DFT results

formula  symmetry  case  measured  theory  remark  result
tetragonal Li₂InGaS₄  #82  -  -  PBEsol  -  static εr 8
trigonal NbMo₂SiC₄  #156  -  -  SevenNet-l3i5 (machine-learned potential)  doubtful: it relaxed to a cell whose proportions differ from the given one's by over 8%  Voigt–Reuss–Hill shear modulus 45.91 GPa; E_VRH 129.6 GPa; single-crystal elastic constant C11 343.4 GPa; single-crystal elastic constant C12 303.4 GPa; single-crystal elastic constant C13 130.8 GPa; single-crystal elastic constant C33 384.5 GPa
rhombohedral Hf₂TiSe₆  #148  -  -  HSE06+D3(BJ)  -  formation enthalpy -1.4 eV per atom
orthorhombic Y₂Au₂Ga  #65  -  -  r²SCAN  -  cell volume per atom 22 A^3/atom
orthorhombic W₈Al₃Ga  #71  -  -  PET-MAD-S 1.6 (machine-learned potential)  -  formation enthalpy 0.0 eV per atom
tetragonal TiRuNi₂  #123  -  -  LDA  -  calculated E_gap 0.0 eV
Nb3N  R-3c  -  -  r²SCAN  -  cell volume per atom 15 A^3/atom
ZnAsS3  C2/m  -  -  r²SCAN+D3(BJ)  without LO-TO splitting  maximum zone-center phonon frequency (no LO-TO splitting) 427 1/cm
cubic KAg₃ZrSe₄  #215  +0.8% strain applied along the [110] axis  -  LDA  -  energy relative to the unstrained structure -0.021 meV/atom; uniaxial stress (+ tensile, − compressive) -0.032 GPa
Ti3In  Pm-3m  -  -  WC  doubtful  Fermi velocity averaged over the Fermi surface 1.917 10⁵ m/s
tetragonal ReAlSn  #129  -  -  r²SCAN  doubtful: the gap is so narrow that the bands may be inverted  electron band mass 0.49 m0
ZrRuIrAl  F-43m  -  -  r²SCAN  -  lowest optical phonon frequency at Γ (imaginary shown as negative) 191.0 1/cm
orthorhombic Pt₃Pd₃Ag₃InGa₂  #35  -  -  r²SCAN  -  calculated E_gap 0.0 eV
orthorhombic Ga₂AlNP₂  #44  (001) plane strained biaxially by -3%, remaining dimensions unchanged  -  r²SCAN  -  avg. NN distance rNN 2.118 angstrom; distance from nitrogen to the closest atom in its first coordination shell 1.949 angstrom; largest N–ligand distance in the first coordination shell 2.049 angstrom
orthorhombic SrSbAs  #63  -  -  PET-OMat-S (machine-learned potential)  without LO-TO splitting  maximum zone-center phonon frequency (no LO-TO splitting) 199 1/cm
cubic TiPdPb  #216  -  -  PBEsol  -  calculated lowest direct bandgap 1.118 eV
monoclinic Ag₂GeS₃  #9  -  Ag2GeS3 (Cmc21): smallest direct gap 2.13 eV (powder, UV-vis diffuse reflectance)  r²SCAN+SOC  -  calculated lowest direct bandgap 0.883 eV
orthorhombic BaSrPdAg  #38  biaxial ε∥ = +1%, (001) plane  -  vdW-DF-cx  -  cell volume per atom 30 A^3/atom
rhombohedral In₃Ga₂P₂Sb₃  #160  -  -  r²SCAN+SOC  doubtful: it includes the strain energy of another functional's geometry  formation enthalpy -0.2 eV per atom
LiSrP  P-6m2  -2.4% biaxial strain in the (11-20) plane  -  HSE06  without LO-TO splitting  maximum zone-center phonon frequency (no LO-TO splitting) 459 1/cm
hexagonal RbVI₃  #194  -  RbVI3 (P63cm): volume 37.76 Å³/atom (diffraction)  B3LYP  not the ground state  cell volume per atom 43 A^3/atom
TiSi2-type RuAl₂  -  biaxial ε∥ = -2%, (001) plane  -  PBEsol  -  lowest optical phonon frequency at Γ (imaginary shown as negative) 138.5 1/cm
tetragonal Ta₃Fe  #123  -  -  PBEsol  without LO-TO splitting  maximum zone-center phonon frequency (no LO-TO splitting) 238 1/cm
tetragonal Fe₅SiAs  #123  (001) plane strained biaxially by -3%, remaining dimensions unchanged  -  PBEsol  without LO-TO splitting  maximum zone-center phonon frequency (no LO-TO splitting) 381 1/cm
trigonal LiPd₂Ni₉  #164  -  -  PBEsol  -  cell volume per atom 11 A^3/atom
Hg3In3As2PSe3  Cm  -  -  HSE06  -  calculated E_gap 0.4 eV
cubic MgY₃N  #221  -  -  OFR2  -  DOS within ~0.2 eV of EF 1.073 states/eV per atom
tetragonal NaInSiO₄  #82  -  -  r²SCAN  -  static εr 6
hexagonal VTaCN  #187  -  -  r²SCAN  -  DOS within ~0.2 eV of EF 0.524 states/eV per atom; Fermi velocity averaged over the Fermi surface 4.611 10⁵ m/s; ħω_p (directional average) 5.333 eV; basal-plane Drude plasma energy ħω_p 4.521 eV; intraband plasma energy for polarisation parallel to the c axis 6.667 eV; orientation-averaged ρλ product 8.392 10⁻¹⁶ Ω m²
Ga5Al3TeSe7  P3m1  -0.75% biaxial strain in the (0001) plane  -  rVV10  -  calculated lowest direct bandgap 0.268 eV
orthorhombic Nb₆CN₅  #38  -  -  PET-MAD-S 1.6 (machine-learned potential)  -  compression modulus 258 GPa
NiAs-type TiAs  -  [112̄0], [11̄00] shear strain component = +3%  -  r²SCAN  -  λ 0.340; electronic mean free path ℓ at 300 K 4.034 nm